First-principles data

Crystal & Symmetry & System & Functional & Remark & Result & experiment \\
\hline
SO2Cl2 & Fdd2 & at 2 GPa & r²SCAN+rVV10 & doubtful & harmonic mean of the directional hole effective masses 4.912 mₑ & - \\
Pb3Zn2S2Te3 & Imm2 & - & HSE06 hybrid DFT & - & calculated lowest direct band-gap energy E_dir 1.054 eV & - \\
TaHf2S2Se4 & Cm & - & HSE06+D3(BJ) & - & calculated band gap Eg 0.00 eV & - \\
TaAlGe (tantalum aluminum germanide) & Cmcm & - & GGA-PBEsol & - & DOS within ~0.2 eV of EF 0.274 states/eV per atom & - \\
CsGeO6Cl & P312 & -1.6% uniaxial strain along [11-20] & mBEEF & - & calculated band gap Eg 2.93 eV & - \\
C18H12CuS12 & P-1 & - & PBEsol+DMFT & - & largest persistent d-electron local moment in the paramagnet 0.124 μB; largest unscreened (instantaneous) d-shell local moment 0.454 μB & - \\
CSi4 & I-4m2 & - & SCAN & - & DOS within ~0.2 eV of EF 0.064 states/eV per atom & - \\
Nb-Pd compound Nb6Pd7 & R-3m & - & MS1 & - & calculated band gap Eg 0.00 eV & - \\
HCl & Fm-3m & at 1.5 GPa & HSE06 hybrid DFT & - & calculated band gap Eg 0.00 eV & - \\
Fe-Co-Ga compound FeCo2Ga & P4/mmm & - & DFT-LDA & - & heat of formation -0.18 eV per atom & FeCo2Ga (Fm-3m): formation enthalpy = -103 kJ/mol (give or take 0.027, at 298 K, by direct synthesis calorimetry) \\
Sn2HfPbO6 (tin hafnium lead oxide) & P4mm & - & r2SCAN meta-GGA & - & calculated band gap Eg 2.21 eV & - \\
rhodplumsite (Rh3Pb2S2) & - & +1.6% biaxial strain in the (0001) plane, other dimensions held & PET-OMAD-S (machine-learned potential) & - & energy difference ΔE with respect to the unstrained lattice 6.574 meV atom⁻¹; mean in-plane normal stress in the tension-positive convention 3.374 GPa & - \\
1T-TiS2 & P-3m1 & - & rev-vdW-DF2 & - & c13 11.54 GPa; c33 45.55 GPa; c44 16.95 GPa; νH 0.199 & - \\
Hf2GaC & R3m & - & r2SCAN meta-GGA & - & lattice parameter a 3.265 Å; unit-cell edge length c 21.13 Å; ρ 11.20 g/cm^3; nearest-neighbor distance averaged over all atoms 2.428 Å; d_min(Hf–first shell) 2.241 Å; largest Hf–ligand distance in the first coordination shell 2.282 Å & - \\
SnMo3Se6Te2 & P3m1 & at 4.5 GPa & r²SCAN+rVV10 & - & DOS within ~0.4 eV of EF 0.550 states/eV per atom & - \\
Mn5Ni & Amm2 & +3% uniaxial strain along [010] & optB88-vdW & - & DOS within ~0.2 eV of EF 1.361 states/eV per atom & - \\